Computed values

Compound	Symmetry	Case	Method	Remark	Result	lab value
tetragonal Cs2GeCl2I2	I4/mmm, no. 139	-	HSE06	-	calculated direct gap E_g,dir 2.292 eV	-
tetragonal ZrNi2Si2	I4/mmm, no. 139	at a pressure of 10 GPa	PBEsol	-	DOS within ~0.2 eV of E_F 0.589 states/eV per atom	-
zinc-blende HgSe	F-43m	-	optB88-vdW	-	cell volume per atom 29 A^3/atom	volume 27.98 Å³/atom (diffraction)
tetragonal FePd3	I4/mmm, no. 139	-	HSE06	-	cell volume per atom 15 A^3/atom	-
triclinic Ca2V2O7 (calcium pyrovanadate)	P-1, no. 2	biaxially strained by -1% in the (001) plane	SevenNet-l3i5 (machine-learned potential)	-	strain-induced change in total energy 1.291 meV/atom; mean in-plane stress σ_∥ (positive = tensile) -1.504 GPa	-
rhombohedral Mg2RhIn3	R-3m, no. 166	-	HSE06	-	cell volume per atom 21 A^3/atom	-
CuZn2Al	I-4m2	-	r²SCAN+SOC	-	DOS within ~0.2 eV of E_F 0.302 states/eV per atom; average band velocity magnitude at E_F 11.19 10⁵ m/s	-
trigonal Ge5Si7	P3m1, no. 156	-	r²SCAN	without LO-TO splitting	highest-frequency Γ mode without LO–TO splitting 491 1/cm	-
tetragonal Sr2Au2MgO2Se2	I4/mmm, no. 139	-	MN15	-	calculated E_gap 2.5 eV	-
tetragonal Pd5SnAs	P4/mmm, no. 123	-	r²SCAN	-	electron-phonon resistivity at 300 K 22 μΩ-cm	-
cubic B4AsP3	P-43m, no. 215	-	PBEsol	-	H_V (empirical estimate) 23.08 GPa; aggregate compressional wave velocity V_P 10.03 km/s; polycrystalline transverse sound velocity 6.482 km/s; θ_D^el 923.9 K	-
hexagonal ZrIrGe	P-6m2, no. 187	-	PBEsol	-	ρ_0λ averaged over transport directions 10.41 10⁻¹⁶ Ω m²; (ρλ)_ab 17.29 10⁻¹⁶ Ω m²; out-of-plane (c-axis) ρλ product 5.796 10⁻¹⁶ Ω m²; Voigt-Reuss-Hill Poisson ratio ν_VRH 0.299; aggregate compressional wave velocity V_P 5.140 km/s; polycrystalline transverse sound velocity 2.751 km/s	-